Calculated properties

cubic Ba3GeO (Pm-3m, no. 221)
functional: r²SCAN
calculated density: 5.356 g/cm3
average nearest-neighbour interatomic distance: 2.910 Å
cell length a: 5.374 Å
average distance from the Ba site to its 2 nearest neighbors: 2.687 Å

Cu2ScAlO4 (R-3m)
functional: r²SCAN
volume per atom: 11.4 Å3/atom

rhombohedral Fr4CdP2 (R-3m, no. 166)
functional: r²SCAN
effective mass of electrons: 0.23 m0

hexagonal La2AuCdSi2 (P-6m2, no. 187)
functional: r²SCAN
density of electronic states g(E) within roughly 0.2 eV on either side of the Fermi level: 0.736 states/eV per atom

hexagonal OsO2F4 (P61, no. 169), (0001) plane strained biaxially by +1%
functional: DD-RSH-CAM
calculated direct band gap: 6.134 eV

orthorhombic YCrFeCoC (Pmmm, no. 47), (001) plane strained biaxially by -3%
functional: HSE
magnetic moment: 0.95 μ_B/atom

SnHgSe2 (Cm)
functional: DFT-LDA
density of electronic states g(E) within roughly 0.2 eV on either side of the Fermi level: 0.233 states/eV per atom
mean carrier speed at the Fermi energy: 5.540 10⁵ m/s

cubic barium titanium oxide
functional: PET-MAD-S 1.6 (machine-learned potential)
volume per atom: 12.7 Å3/atom
experimental value: volume = 13.14 Å³/atom (298 K, diffraction)

monoclinic HfV6Mn2 (C2/m, no. 12)
functional: r²SCAN
average distance from the Hf site to its 14 nearest neighbors: 2.820 Å

monoclinic C3H2F6O4S2 (P21, no. 4), under 4 GPa pressure
functional: HSE06+D3
remark: doubtful: two programs disagree under rVV10
effective mass of electrons: 3.33 m0

chalcopyrite zinc germanium diarsenide, under 2 GPa pressure
functional: mBJ
calculated VBM–CBM gap: 1.21 eV
experimental value: ZnGeAs2 (chalcopyrite, I-42d) at ambient pressure: band gap = 1.15 eV (300 K)

orthorhombic Mg3FeO4 (Cmmm, no. 65)
functional: GGA-PBEsol
remark: not the ground state
highest Γ-point phonon frequency of the simulation cell: 551.1 cm-1
largest atomic spin magnetic moment: 3.384 μ_B

trigonal Nb3CoNi2Si3 (P3m1, no. 156), +1% biaxial (0001) strain at constant perpendicular cell length
functional: GGA-PBEsol
remark: doubtful: the average over energy may be far from the value at the Fermi level itself, and can even change the other way
density of electronic states g(E) within roughly 0.2 eV on either side of the Fermi level: 0.519 states/eV per atom

hexagonal lanthanum(III) oxide (P-3m1, no. 164), [1-100], [0001] shear strain component = +4.5%
functional: PBEsol+D3(BJ)
remark: doubtful
effective mass of electrons: 1.26 m0

hexagonal InAl3Te4 (P63mc, no. 186)
functional: rev-vdW-DF2
absorption edge at α = 10 μm⁻¹: 2.319 eV
589 nm reflectivity: 34.96 %
index of refraction n for 589 nm light: 3.885
589 nm extinction coefficient: 0.171
index of refraction n for 193 nm light: 0.922
193 nm extinction coefficient: 2.137

Sr2PtAuZn12 (I4/mmm)
functional: HSE03
calculated VBM–CBM gap: 0.00 eV

beta-TaNO (P21/c), at 15 GPa
functional: r²SCAN+SOC
remark: doubtful
hole conductivity effective mass (directional harmonic mean): 1.266 m0

tetragonal BaSrTi2O6 (BST 50/50) (P4/mmm, no. 123)
functional: r²SCAN+rVV10
effective mass of electrons: 0.61 m0

C15 ScNi2
functional: r²SCAN
volume per atom: 13.4 Å3/atom
experimental value: volume = 13.72 Å³/atom (diffraction)

orthorhombic Y2SbTe (Imma, no. 74)
functional: MACE-MPA-0 (machine-learned potential)
polycrystalline shear modulus in the Voigt-Reuss-Hill approximation: 30.69 GPa
E_VRH: 78.16 GPa
highest Γ-point phonon frequency of the simulation cell: 165.2 cm-1
relative energy vs. R-3m ordering: 6.239 meV atom⁻¹
isotropic Poisson ratio (VRH): 0.274
aggregate compressional wave velocity VP: 4.061 km/s

orthorhombic GdCoPbSi2 (Aem2, no. 39)
functional: GGA-PBEsol
maximum distance from Gd to its first-shell neighbors: 3.513 Å

MoCo2Ni (I4/mmm)
functional: GGA-PBEsol
volume per atom: 11.2 Å3/atom

FePt3Pd12 (P4/mmm), at 10 GPa
functional: SOGGA11
magnetic moment: 0.32 μ_B/atom

tetragonal Ca5Cd4Sn (P4/mmm, no. 123)
functional: HSE
density of electronic states g(E) within roughly 0.2 eV on either side of the Fermi level: 0.511 states/eV per atom